DFT results

| Formula | Symmetry | System | Functional | Remark | Bulk modulus B [GPa] | experiment |
|---|---|---|---|---|---|---|
| C7H6BrN3O4S2 | P1 | - | r2SCAN+D3(BJ) | - | 19 | - |
| Al1 B4 N3 P2 | R3m, no. 160 | - | PET-MAD-S 1.6 (machine-learned potential) | - | 219 | - |
| ordered Y<sub>2</sub>Se<sub>0.5</sub>Te<sub>2.5</sub> | C2/m, no. 12 | same cell size and shape as Y<sub>4</sub>STe<sub>5</sub> | DFT-r2SCAN | - | 38 | - |
| Ta<sub>6</sub>WSi (tantalum tungsten silicide) | Pm-3, no. 200 | - | DFT-HSE06 | - | 217 | - |
| Ca-Mg-Pt compound CaMg<sub>2</sub>Pt | Cmcm, no. 63 | - | SevenNet-l3i5 (machine-learned potential) | - | 44 | - |
| Cu3 Se2 Te2 V1 | I-4m2, no. 119 | - | MACE-MPA-0 (machine-learned potential) | - | 28 | - |
| Pd-Fe compound PdFe<sub>6</sub> | C2/m, no. 12 | - | PET-OMat-S (machine-learned potential) | - | 156 | - |
| NbRu<sub>5</sub>Si<sub>4</sub> (niobium ruthenium silicide) | P4/mmm, no. 123 | - | PET-OMat-S (machine-learned potential) | - | 236 | - |
| beta-Fe<sub>2</sub>O<sub>3</sub> | - | - | DFT-r2SCAN | doubtful | 198 | Fe2O3 (hematite, R-3c): bulk modulus 207 GPa (298 K, adiabatic, polycrystalline average) |
| Ti<sub>6</sub>Tl<sub>2</sub>O (titanium thallium oxide) | Fm-3m, no. 225 | - | DFT-r2SCAN | - | 136 | - |
| Cr-Ir compound CrIr | P4/mmm, no. 123 | same cell size and shape as VIr | DFT-PBEsol | - | 255 | - |
| Ag-Ti-Pt compound AgTiPt<sub>6</sub> | P4/mmm, no. 123 | - | PET-MAD-S 1.6 (machine-learned potential) | - | 190 | - |
| C1 O8 Rb3 Ta1 | Cm, no. 8 | - | PET-MAD-S 1.6 (machine-learned potential) | - | 28 | - |
| Bi<sub>2</sub>RuAlO<sub>6</sub> (bismuth ruthenium aluminum oxide) | R-3, no. 148 | - | MACE-MPA-0 (machine-learned potential) | - | 113 | - |
| Cr-Pt-Al compound CrPt<sub>2</sub>Al<sub>4</sub> | R-3m, no. 166 | - | DFT-PBEsol | - | 159 | - |
| ordered HgGe<sub>0.5</sub>Si<sub>0.5</sub>P<sub>2</sub> | I-4, no. 82 | - | DFT-PBEsol | - | 80 | - |
| Hf-Ru-Pt compound Hf<sub>8</sub>Ru<sub>3</sub>Pt | P4/mmm, no. 123 | - | DFT-PBEsol | - | 163 | - |
| rock-salt SrO | Fm-3m | - | DFT-r2SCAN | doubtful | 94 | bulk modulus 91 GPa (powder, high-pressure X-ray diffraction) |
| Hf<sub>3</sub>TaC<sub>4</sub> (hafnium tantalum carbide) | Pm-3m, no. 221 | - | PET-MAD-S 1.6 (machine-learned potential) | - | 236 | - |
| Nb-Pt compound NbPt | P4/nmm, no. 129 | same cell size and shape as NbCu | DFT-PBEsol | - | 360 | - |
| Ba<sub>2</sub>CaSb<sub>2</sub> (barium calcium antimonide) | P-3m1, no. 164 | - | DFT-PBEsol | - | 29 | - |
| Fe3 S1 Se3 | R-3m, no. 166 | - | SevenNet-0 (machine-learned potential) | - | 37 | - |
| Fe-Pt-Al compound FePtAl | P6<sub>3</sub>/mmc, no. 194 | - | MACE-MPA-0 (machine-learned potential) | - | 177 | - |
| B2 S4 Sr1 | I4/m, no. 87 | - | PET-MAD-S 1.6 (machine-learned potential) | - | 34 | - |
| Co<sub>2</sub>AlSi<sub>2</sub> (cobalt aluminum silicide) | P-3m1, no. 164 | - | DFT-r2SCAN | - | 197 | - |
| ordered Zr<sub>0.25</sub>Ti<sub>0.75</sub>S<sub>2</sub> | R-3m, no. 166 | - | rVV10 | - | 39 | - |
| ZrNbSi2Bi2 | P4mm | - | DFT-r2SCAN | - | 109 | - |
| Cr-Mo compound Cr<sub>2</sub>Mo<sub>5</sub> | C2/m, no. 12 | - | MACE-MPA-0 (machine-learned potential) | - | 283 | - |
| SrCu4Ge3 | P4/mmm | on the lattice of SrAg4Ge3 | DFT-PBEsol | - | 22 | - |
| Pt<sub>3</sub>Si (platinum silicide) | Pm-3m, no. 221 | - | DFT-HSE06 | - | 258 | - |
| Co-Pt-Ni compound Co<sub>3</sub>PtNi<sub>2</sub> | I4<sub>1</sub>/amd, no. 141 | - | EAM (force field) | - | 189 | - |
| Ta-Ni-Pt compound Ta<sub>6</sub>NiPt | Pm-3, no. 200 | - | PET-OMat-S (machine-learned potential) | - | 202 | - |